Computed values

Q: What does vdW-DF-cx give for FePS3 (C2/m) (remark: without LO-TO splitting)?
A: The highest-frequency Γ mode without LO–TO splitting is 508 cm-1.
In the lab, it shows a highest zone-centre phonon of 579 cm⁻¹ (single crystal, 295 K, Raman).

Q: What does optB86b-vdW give for La₄Cu₆MnS₁₀ (lanthanum copper manganese sulfide) (P1̄)?
A: The mean atomic volume is 19 Å3/atom.
In experiments on it, the volume is 19.36 Å³/atom (diffraction).

Q: What does r2SCAN-L give for intermetallic CeRh₃ (Pm3̄m)?
A: The mean atomic volume is 17 Å3/atom.
Experiment gives CeRh3 (Pm-3m) a volume of 16.28 Å³/atom (diffraction).

Task: estimate the hybrid DFT (HSE06) result for Gd(NO₃)(OH)₂ (P2₁) (remark: in its own antiferromagnetic order).
Answer: net spin moment 0.0 Bohr magnetons per atom